At the HSE06 hybrid DFT level, Cs₃TeO₄H (P4̄3m) shows a softest optical mode frequency at q = 0 (negative if unstable) of 39.32 cm^-1. According to DFT (PBEsol), Sc₃GeTe₂ (Immm) has a density of states N(E) averaged over approximately EF ± 0.2 eV of 0.396 states/eV per atom, a modulus of rigidity (Hill average) of 43.43 GPa, an E_VRH of 108.6 GPa, a νH of 0.251, a polycrystalline longitudinal sound velocity of 4.852 km s⁻¹ and an isotropic aggregate VS of 2.800 km s⁻¹. At the GFN1-xTB (tight binding) level, BN (Fmm2) (shear strain of +3.6% between the [001] and [010] directions) (remark: without LO-TO splitting) shows a highest Γ-point phonon frequency of 1254 cm^-1. Experiment gives unstrained BN (hexagonal, AA' stacking, P63/mmc) a highest zone-centre phonon of 1367 cm⁻¹ (infrared spectroscopy). At the GFN1-xTB (tight binding) level, Al₃Ga₂As₅ (R3m) (remark: without LO-TO splitting) shows a highest Γ-point phonon frequency of 358 cm^-1. According to HSE06 hybrid DFT, BaCaC4N4S4 (C2) has a volume per atom of 20.3 Å³/atom. At the OFR2 level, Mg2Cd3S5 (I-4m2) shows a calculated direct band gap of 1.976 eV. According to PBE0, SrPtSeO₆ (P312) has a calculated direct band gap of 4.820 eV. At the r2SCAN-L level, Cd₂PtAg (P4/mmm) shows a volume per atom of 18.4 Å³/atom. At the DFT (PBEsol) level, Mg₃HgSe₂Te₂ (P3m1) (fixed Cd₃HgSe₂Te₂ cell) shows a softest optical mode frequency at q = 0 (negative if unstable) of 23.95 cm^-1. According to DFT (PBEsol), LiSr₂CuO₄ (P4/mmm) (remark: doubtful: the gap is so narrow that the bands may be inverted) has a hole effective mass mh* harmonically averaged over directions of 0.983 mₑ. According to DFT-LDA, GaAlNP (R3m) has a B0 of 113 GPa. At the HSE06 hybrid DFT level, CdSnSTe (Pmm2) shows a formation energy of -0.40 eV/atom. At the DFT-LDA level, CuPN₂ (I4̄2d) shows a volume per atom of 9.2 Å³/atom. According to HSE06+BSE, ZnSiN₂ (R3̄m) (+1% uniaxial strain parallel to [112̄0]) has a n_BSE(589 nm) of 2.531. Measurements on ZnSiN2 (Pna21) find a refractive index of 2.18 (film, at 676.4 nm, in the basal plane, TM guided mode, assumed to be n_y). At the HSE06+BSE level, YScSb2O8 (I-4m2) shows a binding energy Eb of the lowest-energy direct exciton of 0.711 eV and a n_BSE(589 nm) of 2.058. According to TM, Mg₂Rh₂P (P4/mbm) has a volume per atom of 15.6 Å³/atom.